First-principles data

Formula, Space group, Case, Theory, Result, measured
MgPd₅Hg₂, "I4/mmm, #139", -, PET-MAD-S 1.6 (machine-learned potential), shear modulus (Hill average) 26.38 GPa; Young's modulus (Hill average) 73.77 GPa; elastic constant C11 170.6 GPa; elastic constant C12 69.91 GPa; elastic constant C13 123.3 GPa; elastic constant C33 133.6 GPa, -
KNaMnH₆, "P4/nmm, #129", -, DFT (PBEsol), formation energy -0.08 eV per atom, -
chalcostibite copper antimony disulfide, -, -, hybrid DFT (HSE06), lattice constant a 6.058 Å; lattice constant b 3.802 Å; lattice constant c 14.56 Å; density 4.940 g/cm³; mean distance to the nearest neighbour 2.350 Å; shortest distance from S to its first shell of neighbours 2.317 Å, "a = 6.016, b = 3.797, c = 14.499 Å (diffraction, on the paper's own axes), density = 4.95 g/cm³ (chalcostibite, natural mineral)"
TlAuSe, "Cmcm, #63", on the lattice of KAuSe, BEEF-vdW, electron effective mass 0.32 electron masses, -